Within r2SCAN meta-GGA, ternary skutterudite Rh2Ge3Se3 [R-3] is found to have a mean atomic volume of 19.8 Å³/atom.

Br5Fr4Na [I4, no. 79] was studied in r²SCAN+rVV10, where its mean atomic volume equals 44.7 Å³/atom.

Cl6CrNaSc [C2/c, no. 15] was studied in r²SCAN+U+rVV10, where its mean atomic volume equals 23.8 Å³/atom.

Within r2SCAN meta-GGA, Ag2RhF8 [C2/m] is found to have a mean atomic volume of 13.8 Å³/atom.

Au4HfMn [C2/m, no. 12] was studied in r2SCAN meta-GGA, where its mean atomic volume equals 17.7 Å³/atom.

Cl6KLiTe [P312, no. 149] was studied in r²SCAN+rVV10, where its mean atomic volume equals 28.1 Å³/atom.

Within r²SCAN+rVV10, Cl2GeSe [Pnna, no. 52] is found to have a mean atomic volume of 28.6 Å³/atom.

Within r2SCAN meta-GGA, Ag2La3Zn7 [R-3m, no. 166] is found to have a mean atomic volume of 20.1 Å³/atom.

Within r²SCAN+rVV10, C12H26Br2CaN6O8 [P-1, no. 2] is found to have a mean atomic volume of 9.7 Å³/atom. In experiments on C12H26Br2CaN6O8 (P-1), the volume is 10.20 Å³/atom (295 K, diffraction).

Within r2SCAN meta-GGA, C3N3OTi8 [R-3m, no. 166] is found to have a mean atomic volume of 10.3 Å³/atom.

Ba4AgGe [C2/c] was studied in r2SCAN meta-GGA, where its mean atomic volume equals 43.6 Å³/atom.

Within r2SCAN meta-GGA, BeThN2 [Cmcm] is found to have a mean atomic volume of 11.8 Å³/atom.

CeRb2SrTe4 [P2/m, no. 10] was studied in r²SCAN+rVV10, where its mean atomic volume equals 39.8 Å³/atom.

C13H7Cl2F4Hg2NO2 [P21, no. 4] was studied in r²SCAN+rVV10, where its mean atomic volume equals 12.2 Å³/atom.

Within r²SCAN+rVV10, CeAuBi2 [P4/nmm] is found to have a mean atomic volume of 26.9 Å³/atom.

Br10Ce6Os [P-1, no. 2] was studied in r²SCAN+U, where its mean atomic volume equals 36.1 Å³/atom.

Within r2SCAN meta-GGA, Y4C2SeS [P-6m2] is found to have a mean atomic volume of 19.8 Å³/atom.

AlNb2Sb3 [P-4m2, no. 115] was studied in r2SCAN meta-GGA, where its mean atomic volume equals 20.5 Å³/atom.

Ca2MnAlO6 [P21/c] was studied in r²SCAN+U, where its mean atomic volume equals 10.3 Å³/atom.

Within r²SCAN+rVV10, Bi5P2Sr12 [C2/m, no. 12] is found to have a mean atomic volume of 42.3 Å³/atom.

Cu11NiY [C2/m, no. 12] was studied in r2SCAN meta-GGA, where its mean atomic volume equals 12.8 Å³/atom.

Within r²SCAN+rVV10, HfK3La3S8 [R-3m, no. 166] is found to have a mean atomic volume of 29.1 Å³/atom.

Within r2SCAN meta-GGA, YScPtGa [Amm2] is found to have a mean atomic volume of 20.9 Å³/atom.

Within r2SCAN meta-GGA, BaMn3As3 [P63/m] is found to have a mean atomic volume of 22.1 Å³/atom.